[rVV10] tetragonal Hf2InZr3 (P4/mmm): atomic volume = 23.1 A^3/atom
[optB86b-vdW] rhombohedral Sb2Se2Te (R3m), -3% strain applied along the [0001] axis: atomic volume = 28.3 A^3/atom; vs experimental value: unstrained Sb2Se2Te (R3m): volume = 28.79 Å³/atom (diffraction)
[PET-MAD-S 1.6 (machine-learned potential)] rhombohedral In2SY2 (R-3m), biaxially strained by +1% in the (0001) plane: atomic volume = 26.7 A^3/atom
[LDA] tetragonal PbSe2Sn (P4/mmm), biaxially strained by -0.8% in the (001) plane: atomic volume = 26.1 A^3/atom
[r²SCAN] VNbWC3 (I4mm), +1.5% uniaxial strain along [100]: atomic volume = 10.4 A^3/atom
[r²SCAN] GaSbO4 (P21/c): atomic volume = 10.8 A^3/atom
[r²SCAN] hexagonal ordered Mo2Sn0.5Ge0.5C (P-6m2): atomic volume = 14.0 A^3/atom
[GGA-PBEsol] orthorhombic ordered Mg0.2Cd0.4Hg0.4Te (Imm2): atomic volume = 34.1 A^3/atom
[MACE-MPA-0+D3(BJ) (machine-learned potential)] monoclinic AsGe (C2/m): atomic volume = 23.2 A^3/atom
[PBEsol+D3(BJ)-ATM+SOC] hexagonal BaMgOPo (P63mc), biaxially strained by +3% in the (0001) plane: atomic volume = 27.7 A^3/atom
[GFN1-xTB (tight binding)] hexagonal CGe (P-6m2), biaxially strained by -2% in the (0001) plane: atomic volume = 12.3 A^3/atom
[PET-OMat-S (machine-learned potential)] cubic HfMnRhRu (F-43m): atomic volume = 15.5 A^3/atom
[HSE] rhombohedral AlGaNP (R3m), P = 2 GPa: atomic volume = 15.2 A^3/atom
[GGA-PBEsol] monoclinic ordered In0.2Sc0.2Ga0.2Al0.4N (Cm): atomic volume = 12.3 A^3/atom
[PET-MAD-S 1.6 (machine-learned potential)] cubic Ba4PoTe3 (Pm-3m), biaxially strained by +0.8% in the (001) plane: atomic volume = 44.8 A^3/atom
[LDA] rhombohedral ordered Cs1.5K0.5Pb2O3 (R3): atomic volume = 23.9 A^3/atom